Simulation summary

Compound & Symmetry & System & Functional & Result & experimental value \\
\hline
ilmenite magnesium metastannate & - & - & DFT-r2SCAN & elastic constant C33 247.1 GPa; elastic constant C44 76.54 GPa; Poisson's ratio (Hill average) 0.275; longitudinal speed of sound in a polycrystal 6.970 km/s; transverse speed of sound in a polycrystal 3.882 km/s; elastic Debye temperature 573.8 K & - \\
AlGa$_{2}$As$_{3}$ & P3m1, trigonal & - & DFT-PBEsol & elastic constant C33 143.0 GPa; elastic constant C44 37.00 GPa & - \\
hafnia & P$\bar{3}$m1, trigonal & - & PBE+D3(BJ) & elastic constant C33 33.17 GPa; elastic constant C44 3.63 GPa; Poisson's ratio (Hill average) 0.251 & HfO2 (phase not stated): Poisson's ratio = 0.25 (bulk value) \\
9R lithium metal & - & - & PBE+D3 & elastic constant C33 30.64 GPa; elastic constant C44 5.26 GPa; Poisson's ratio (Hill average) 0.322; longitudinal speed of sound in a polycrystal 6.067 km/s; transverse speed of sound in a polycrystal 3.111 km/s; elastic Debye temperature 390.0 K & Li (Im-3m): longitudinal speed of sound = 5.27 km/s (polycrystal, 295 K, ultrasonic pulse-echo), Debye temperature = 344 K (calorimetric, limit T to 0 K); Li (bcc, Im-3m): Poisson's ratio = 0.362 (298 K, annealed); Li (phase not stated): transverse speed of sound = 2820 m/s (83 K) \\
AlGaAs$_{2}$ & P3m1, trigonal & - & DFT-r2SCAN & elastic constant C33 163.3 GPa; elastic constant C44 36.71 GPa; Poisson's ratio (Hill average) 0.246; Vickers hardness (empirical estimate) 6.825 GPa; longitudinal speed of sound in a polycrystal 5.474 km/s; transverse speed of sound in a polycrystal 3.175 km/s & - \\
ordered Ba$_{0.5}$Ca$_{0.5}$HfO$_3$ & P4/mmm, tetragonal & - & DFT (LDA) & elastic constant C33 395.5 GPa; elastic constant C44 62.37 GPa; Poisson's ratio (Hill average) 0.281; longitudinal speed of sound in a polycrystal 6.392 km/s; transverse speed of sound in a polycrystal 3.531 km/s; elastic Debye temperature 491.3 K & - \\
3R-gallium(II) selenide & - & - & PBE+D3(BJ) & elastic constant C33 35.05 GPa; elastic constant C44 10.31 GPa & - \\
B2PAs & P-4m2 & - & PBEsol+D3(BJ) & elastic constant C33 318.3 GPa; elastic constant C44 171.5 GPa; Poisson's ratio (Hill average) 0.149; Vickers hardness (empirical estimate) 22.36 GPa; longitudinal speed of sound in a polycrystal 9.130 km/s; transverse speed of sound in a polycrystal 5.862 km/s & - \\
GaScCu$_{2}$O$_{4}$ & P$\bar{3}$m1, trigonal & - & BLYP & elastic constant C33 380.0 GPa; elastic constant C44 27.94 GPa; Poisson's ratio (Hill average) 0.328; longitudinal speed of sound in a polycrystal 6.213 km/s; transverse speed of sound in a polycrystal 3.144 km/s; elastic Debye temperature 449.1 K & - \\
GaInAs$_{2}$ & P$\bar{4}$m2, tetragonal & in the unit cell of InGaP$_{2}$ & DFT-PBEsol & elastic constant C33 131.5 GPa; elastic constant C44 40.44 GPa & - \\
InAlN2 & P4/mmm & - & DFT-PBEsol & elastic constant C33 338.5 GPa; elastic constant C44 174.8 GPa & - \\
AgLiF$_{2}$ & R$\bar{3}$m, rhombohedral & - & DFT-PBEsol & elastic constant C33 245.3 GPa; elastic constant C44 0.74 GPa; Poisson's ratio (Hill average) 0.395 & - \\
Ga$_{2}$InP$_{2}$As & P3m1, trigonal & - & DFT-PBEsol & elastic constant C33 150.6 GPa; elastic constant C44 34.61 GPa; Poisson's ratio (Hill average) 0.265; Vickers hardness (empirical estimate) 6.015 GPa; longitudinal speed of sound in a polycrystal 5.107 km/s; transverse speed of sound in a polycrystal 2.886 km/s & - \\
GaInP$_{2}$ & P3m1, trigonal & - & DFT-PBEsol & elastic constant C33 159.0 GPa; elastic constant C44 32.38 GPa & - \\
InAu & P4/mmm, tetragonal & relaxed from Cmmm & DFT-PBEsol & elastic constant C33 140.4 GPa; elastic constant C44 19.15 GPa; Poisson's ratio (Hill average) 0.421; longitudinal speed of sound in a polycrystal 3.123 km/s; transverse speed of sound in a polycrystal 1.152 km/s; elastic Debye temperature 143.2 K & - \\
tungsten trisulphide & P6/mmm, hexagonal & - & DFT-PBE & elastic constant C33 204.1 GPa; elastic constant C44 20.17 GPa & - \\
aluminium phosphate & I$\bar{4}$, tetragonal & - & DFT-PBEsol & elastic constant C33 60.03 GPa; elastic constant C44 15.50 GPa; longitudinal speed of sound in a polycrystal 4.685 km/s; transverse speed of sound in a polycrystal 3.148 km/s; elastic Debye temperature 408.1 K & AlPO4 (α-quartz type, P3121): longitudinal speed of sound = 5.29 km/s (298 K, Hill average from single-crystal constants, ultrasonic pulse), transverse speed of sound = 3.55 km/s (298 K, Hill average from single-crystal constants, ultrasonic pulse), Debye temperature = 492.5 K (298 K, from elastic constants, ultrasonic pulse) \\
GeSSe & P3m1 & - & PBE+D3(BJ) & elastic constant C33 32.86 GPa; elastic constant C44 11.48 GPa & - \\
PbGe$_{3}$ & P$\bar{4}$m2, tetragonal & - & r²SCAN+rVV10 & elastic constant C33 87.21 GPa; elastic constant C44 38.58 GPa; Poisson's ratio (Hill average) 0.260; longitudinal speed of sound in a polycrystal 3.841 km/s; transverse speed of sound in a polycrystal 2.187 km/s; elastic Debye temperature 242.0 K & - \\
GeSi$_{5}$ & P3m1, trigonal & - & DFT-PBEsol & elastic constant C33 186.7 GPa; elastic constant C44 54.59 GPa & - \\
ReSSe & P$\bar{3}$m1, trigonal & - & DFT (LDA) & elastic constant C33 73.81 GPa; elastic constant C44 18.89 GPa; Poisson's ratio (Hill average) 0.271 & - \\
AlIn$_{2}$Sb$_{3}$ & P$\bar{3}$m1, trigonal & - & r²SCAN+SOC & elastic constant C33 70.72 GPa; elastic constant C44 31.85 GPa; Poisson's ratio (Hill average) 0.360; longitudinal speed of sound in a polycrystal 3.540 km/s; transverse speed of sound in a polycrystal 1.656 km/s; elastic Debye temperature 185.8 K & - \\
PdNa$_{2}$C$_{2}$ & P$\bar{3}$m1, trigonal & - & DFT (LDA) & elastic constant C33 418.1 GPa; elastic constant C44 10.02 GPa; Poisson's ratio (Hill average) 0.314; longitudinal speed of sound in a polycrystal 4.997 km/s; transverse speed of sound in a polycrystal 2.602 km/s; elastic Debye temperature 337.4 K & - \\
ZrSiC$_{2}$ & P$\bar{6}$m2, hexagonal & - & rev-vdW-DF2 & elastic constant C33 187.3 GPa; elastic constant C44 70.15 GPa & - \\
AgK$_{2}$I$_{3}$ & P$\bar{3}$m1, trigonal & - & DFT-PBEsol & elastic constant C33 28.82 GPa; elastic constant C44 10.91 GPa; Poisson's ratio (Hill average) 0.398 & - \\
Pb$_{3}$STe$_{2}$ & P$\bar{3}$m1, trigonal & - & DFT-r2SCAN & elastic constant C33 67.22 GPa; elastic constant C44 42.32 GPa; Poisson's ratio (Hill average) 0.256; longitudinal speed of sound in a polycrystal 3.236 km/s; transverse speed of sound in a polycrystal 1.853 km/s; elastic Debye temperature 193.2 K & - \\
NbTaNa$_{2}$O$_{6}$ & P4/mmm, tetragonal & - & DFT-PBEsol & elastic constant C33 454.9 GPa; elastic constant C44 77.76 GPa; Poisson's ratio (Hill average) 0.264; longitudinal speed of sound in a polycrystal 7.902 km/s; transverse speed of sound in a polycrystal 4.474 km/s; elastic Debye temperature 642.0 K & - \\
MoSTe & R3m, rhombohedral & - & DFT (LDA) & elastic constant C33 75.76 GPa; elastic constant C44 25.73 GPa; Poisson's ratio (Hill average) 0.236 & - \\
TaNaSeS & P$\bar{6}$m2, hexagonal & - & DFT (LDA) & elastic constant C33 137.0 GPa; elastic constant C44 44.35 GPa; Poisson's ratio (Hill average) 0.238; longitudinal speed of sound in a polycrystal 4.620 km/s; transverse speed of sound in a polycrystal 2.708 km/s; elastic Debye temperature 340.7 K & - \\
Cd$_{2}$BaP$_{2}$ & P$\bar{3}$m1, trigonal & - & DFT-PBE & elastic constant C33 89.85 GPa; elastic constant C44 29.19 GPa; Poisson's ratio (Hill average) 0.240; longitudinal speed of sound in a polycrystal 4.171 km/s; transverse speed of sound in a polycrystal 2.441 km/s; elastic Debye temperature 271.7 K & - \\
Al$_{2}$GaAs$_{3}$ & P3m1, trigonal & in the unit cell of GaAl$_{2}$P$_{3}$ & DFT-PBEsol & elastic constant C33 187.9 GPa; elastic constant C44 34.65 GPa & - \\
TiSSe & P-3m1 & on the lattice of HfSSe & rev-vdW-DF2 & elastic constant C33 10.28 GPa; elastic constant C44 8.18 GPa; Poisson's ratio (Hill average) 0.081 & - \\